{"compound": "hexagonal BP", "space_group": "P63/mmc", "system": "two-dimensional crystal, layer count 2", "method": "hybrid DFT (HSE06)", "calculated band gap [eV]": 0.8, "observed": "bulk BP (F-43m): band gap 2.0 eV (298 K)"}
{"compound": "trigonal CrNbN2", "space_group": "P3m1", "method": "SCAN", "calculated band gap [eV]": 0.0}
{"compound": "cubic In", "space_group": "Fm-3m", "method": "DFT-PBE", "volume [Å³ per atom]": 28, "observed": "In (I4/mmm): volume 25.49 Å³/atom (diffraction)"}
{"compound": "monoclinic ordered Sb2Se1.5Te1.5", "space_group": "C2/m", "method": "HSE03", "calculated band gap [eV]": 0.4, "observed": "Sb2Se1.5Te1.5 (alloy): optical gap 0.09 eV (optical properties)"}
{"compound": "rhombohedral HfCdCl6", "space_group": "R3", "system": "two-dimensional crystal, 1L nanosheet", "method": "PBE+D3(BJ)", "cleavage energy [J/m²]": 0.2}
{"compound": "(100)-oriented orthorhombic ZnCd4S3Se2 surface", "space_group": "Imm2", "system": "6.2 Å thick layer", "method": "DFT-PBEsol", "mean distance to the nearest neighbour [Å]": 2.431, "distance between the film's outermost nuclei [Å]": 4.702, "shortest distance between two atoms [Å]": 2.252}
{"compound": "(100)-oriented orthorhombic PdPtSi2 surface", "space_group": "Pmn21", "system": "7.2 Å thick layer", "method": "DFT (r2SCAN)", "work function [eV]": 4.9}
{"compound": "(110)-oriented cubic ZnIrHfCa surface", "space_group": "F-43m", "system": "9.4 Å thick layer", "method": "DFT-PBEsol", "mean distance to the nearest neighbour [Å]": 2.699, "distance between the film's outermost nuclei [Å]": 8.777, "shortest distance between two atoms [Å]": 2.611}
{"compound": "rhombohedral PtCo3Si4", "space_group": "R3", "system": "zinc-for-cobalt substitution (Zn_Co), 1 out of 12", "method": "DFT-PBE", "remark": "doubtful: it includes the strain energy of another functional's geometry", "substitution energy [eV]": 2.4}
{"compound": "hexagonal HgLiNa", "space_group": "P-6m2", "system": "copper-for-lithium substitution (Cu_Li), 1 out of 12", "method": "DFT-PBE", "lattice constant a [Å]": 4.935, "lattice constant c [Å]": 3.379, "mean distance from the doped site to its 3 nearest neighbours [Å]": 2.718, "change in volume per atom [%]": -0.778}
{"compound": "trigonal Al3In2YSc3N9", "space_group": "P31m", "method": "PET-OMAD-S (machine-learned potential)", "shear modulus (Hill average) [GPa]": 125.0, "Young's modulus (Hill average) [GPa]": 310.4, "highest zone-centre vibration of the computed cell [cm⁻¹]": 673.3, "energy of mixing from ScInAlN3 and ScYAlN3 in the P3m1 structure [meV/atom]": -16.71, "Poisson's ratio (Hill average)": 0.242, "longitudinal speed of sound in a polycrystal [km/s]": 8.077}
{"compound": "trigonal SnSTe", "space_group": "P3m1", "system": "two-dimensional crystal, 1L nanosheet", "method": "vdW-DF-cx", "calculated band gap [eV]": 0.0}